Computed values

Crystal & Symmetry & Case & Method & Remark & Result & measured \\
\hline
CoScGeC & Pmc2$_1$, no. 26 & - & r²SCAN & - & density of states within about 0.4 eV of the Fermi energy 0.529 states/eV per atom & - \\
cyclohexasulfur (sulfur) & - & - & DFT-LDA & - & average volume per atom 20 Å³/atom & volume = 23.56 Å³/atom (183 K, diffraction) \\
Cu3NbSeTe3 & R3m & - & MACE-MPA-0+D3(BJ) (machine-learned potential) & - & incompressibility 33 GPa & - \\
PbRb$_2$Br$_2$I$_2$ & I4/mmm, no. 139 & - & LAK & - & E$_{form}$ -1.6 eV/atom & - \\
Ga$_2$Li$_2$S$_3$Te & C2, no. 5 & - & MACE-MPA-0 (machine-learned potential) & without LO-TO splitting & highest Γ-point phonon frequency 340 1/cm & - \\
CaRhFeAsP & Imm2 & +1.5% shear strain between [010] and [001] & r²SCAN & - & density of states within about 0.2 eV of the Fermi energy 0.409 states/eV per atom; total energy per atom referenced to zero strain 0.394 meV atom⁻¹; shear component of the stress tensor 0.500 GPa & - \\
Fe3Al & I4/mmm & no spin & GGA-PBEsol & - & density of states within about 0.2 eV of the Fermi energy 2.168 states/eV per atom; ΔE relative to the FM-initialized calculation 255.6 meV per Fe atom & - \\
Hf$_2$SrBaO$_6$ & Fm$\bar{3}$m, no. 225 & - & HSE & - & CBM effective mass 0.46 m_e & - \\
Hg$_2$Mg$_5$Se$_7$ & R3m, no. 160 & - & r²SCAN & - & average volume per atom 27 Å³/atom & - \\
CoNi7 & Fm-3m & - & PBEsol+DMFT & - & largest local d moment surviving at long times in the paramagnet 1.354 μB; maximum instantaneous local moment of a d shell 1.781 μB; quasiparticle mass enhancement 2.526 & - \\
HfSi$_5$N$_8$ & F$\bar{4}$3m, no. 216 & - & GFN1-xTB (tight binding) & - & arithmetic mean of the Voigt and Reuss shear moduli 108.3 GPa; aggregate Young's modulus Y (VRH) 276.7 GPa; stiffness matrix element C11 335.4 GPa; stiffness matrix element C12 143.4 GPa; stiffness matrix element C44 117.3 GPa & - \\
TiSnPtS6 & R3 & - & HSE06+D3 & - & average volume per atom 21 Å³/atom & - \\
Ti3TaSe8 & P-3m1 & on the lattice of Hf3TaSe8 & DFT-LDA & - & density of states within about 0.4 eV of the Fermi energy 0.554 states/eV per atom & - \\
Pd$_3$Pt$_3$Lu$_2$ & Pmmm, no. 47 & - & SevenNet-l3i5 (machine-learned potential) & - & incompressibility 161 GPa & - \\
CoRuZrHf & F$\bar{4}$3m, no. 216 & - & r²SCAN & - & E$_{form}$ -0.6 eV/atom & - \\
In5GaAs3Sb3 & Pmm2 & - & WC & - & average volume per atom 31 Å³/atom & - \\